First-principles data

Ti2PdAu3 (P4mm, No. 99) | OFR2 | V/N 16 Å^3/atom
Hf2Ti2O (P4/mmm, No. 123), uniaxial [110] strain of -1% | PBEsol+U | V/N 16 Å^3/atom
BaMg2Zn (R3m, No. 160) | MACE-MPA-0 (machine-learned potential) | V/N 31 Å^3/atom
Hf2WPd (Cmmm, No. 65) | SevenNet-l3i5 (machine-learned potential) | V/N 18 Å^3/atom
Na3TeF (Pm-3m, No. 221), -2.4% (001) biaxial strain | HSE12+SOC | V/N 20 Å^3/atom
Ba2Se5S (C2, No. 5) | GGA-PBEsol | V/N 30 Å^3/atom
tetragonal PbTiO3 | r²SCAN | V/N 13 Å^3/atom; vs lab value: volume 12.66 Å³/atom (90 K, diffraction)
Cu2ZnSnS2Se2 (C2) | LDA | V/N 20 Å^3/atom
NiAs-type AuSn | MS1 | V/N 22 Å^3/atom; vs lab value: volume 22.35 Å³/atom (diffraction)
YMoN3 (Ama2, No. 40), -0.75% (010) biaxial strain | r²SCAN | V/N 15 Å^3/atom
Pt4GeSi (P4/mmm, No. 123) | HSE06 | V/N 16 Å^3/atom
Cs2YbCl4 (I4/mmm, No. 139), +0.75% (001) biaxial strain | r2SCAN50 | V/N 37 Å^3/atom